Calculated properties

CdZn3S2Te2 in Pm by DFT-PBEsol → bulk modulus B0 57 GPa
WPtRh in P4/nmm by DFT-PBEsol → bulk modulus B0 291 GPa
Sr2EuCaMg2 in I4/mmm by DFT-PBEsol (remark: not the ground state) → bulk modulus B0 19 GPa
SnB2ZrS3O3 in P1 by MACE-MPA-0 (machine-learned potential) → bulk modulus B0 34 GPa
CaIrCuSi2 in I-4m2 by MACE-MPA-0 (machine-learned potential) → bulk modulus B0 108 GPa
V3S5Se in P3m1 by rVV10 → bulk modulus B0 49 GPa
AgCuHgSnS4 in I-4 by PET-OMat-S (machine-learned potential) → bulk modulus B0 56 GPa
scheelite-type SrWO4 by DFT-PBEsol → bulk modulus B0 72 GPa; vs experimental value: bulk modulus 63 GPa (scheelite, powder, ADXRD in diamond-anvil cell)
La2IrTe in R-3m by HSE03 → bulk modulus B0 67 GPa
CsNa2Bi in Pmmn by MACE-MPA-0 (machine-learned potential) → bulk modulus B0 11 GPa
IrPtCu2 in P4mm by PET-OMat-S (machine-learned potential) → bulk modulus B0 202 GPa
Hg4STe3 in P3m1 by Stillinger-Weber (force field) → bulk modulus B0 47 GPa
GaSc4InN6 in P3m1 by DFT-PBEsol → bulk modulus B0 208 GPa
LaScIn2N4 in C2/m by PET-OMat-S+D3(BJ) (machine-learned potential) → bulk modulus B0 135 GPa
CsYSSe in R3m by DFT-PBEsol → bulk modulus B0 42 GPa
Sr2LaRuO6 in R-3 by PBE0 (remark: not the ground state) → bulk modulus B0 131 GPa